{"formula": "Hf1 Ni2 Sn2 Ti1", "sg": "Pmn2₁", "xc": "PET-MAD-S 1.6 (machine-learned potential)", "remark": "without LO-TO splitting", "top optical phonon [cm⁻¹]": 261}
{"formula": "O6 Pb1 Sr1 Ti2", "sg": "P4mm", "xc": "MACE-MPA-0 (machine-learned potential)", "remark": "without LO-TO splitting", "top optical phonon [cm⁻¹]": 812}
{"formula": "rutile SnO2", "sg": "P42/mnm", "case": "+2% biaxial strain in the (110) plane, other dimensions held", "xc": "SevenNet-0 (machine-learned potential)", "remark": "without LO-TO splitting", "top optical phonon [cm⁻¹]": 655, "expt.": "unstrained SnO2 (rutile, P42/mnm): highest zone-centre phonon 779.5 cm⁻¹ (powder, 80 K, Raman spectroscopy)"}
{"formula": "Cr2 K3 O8 Rb1", "sg": "P3̄m1", "xc": "PET-OMat-S+D3(BJ) (machine-learned potential)", "remark": "without LO-TO splitting", "top optical phonon [cm⁻¹]": 947}
{"formula": "ordered Ta₀.₂₅Nb₀.₇₅N", "sg": "Pmm2", "xc": "PET-OMat-S (machine-learned potential)", "remark": "without LO-TO splitting", "top optical phonon [cm⁻¹]": 645}
{"formula": "WC-type WN", "xc": "LDA", "remark": "without LO-TO splitting", "top optical phonon [cm⁻¹]": 495}
{"formula": "β-Sn₃N₄", "xc": "PET-OMat-S+D3(BJ) (machine-learned potential)", "remark": "without LO-TO splitting", "top optical phonon [cm⁻¹]": 755}
{"formula": "CsCl-type CaCd", "xc": "PBE+D3", "remark": "without LO-TO splitting", "top optical phonon [cm⁻¹]": 146}
{"formula": "N2 O1 Si1 Zr1", "sg": "Cc", "xc": "SevenNet-l3i5 (machine-learned potential)", "remark": "without LO-TO splitting", "top optical phonon [cm⁻¹]": 947}
{"formula": "Cs₂AgInCl₆ double perovskite", "xc": "PBEsol", "remark": "without LO-TO splitting", "top optical phonon [cm⁻¹]": 276, "expt.": "highest zone-centre phonon 298 cm⁻¹ (powder, Raman spectroscopy)"}
{"formula": "SnSe", "sg": "P4/nmm", "xc": "LDA", "remark": "without LO-TO splitting", "top optical phonon [cm⁻¹]": 134}
{"formula": "AuCu3O2", "sg": "R-3m", "xc": "SevenNet-l3i5 (machine-learned potential)", "remark": "without LO-TO splitting", "top optical phonon [cm⁻¹]": 614}
{"formula": "Al4 Bi1 P2 Sb1", "sg": "Pmm2", "xc": "PBEsol", "remark": "without LO-TO splitting", "top optical phonon [cm⁻¹]": 378}
{"formula": "zinc-blende ZnS", "sg": "F4̄3m", "xc": "PBE", "remark": "without LO-TO splitting", "top optical phonon [cm⁻¹]": 260, "expt.": "highest zone-centre phonon 278 cm⁻¹ (at 16 K, by Raman scattering)"}
{"formula": "Nb1 O8 Ta1 Y2", "sg": "C2", "xc": "MACE-MPA-0 (machine-learned potential)", "remark": "without LO-TO splitting", "top optical phonon [cm⁻¹]": 774}
{"formula": "Ge2 Pb1 Sn1", "sg": "P4̄m2", "xc": "MACE-MPA-0 (machine-learned potential)", "remark": "without LO-TO splitting", "top optical phonon [cm⁻¹]": 175}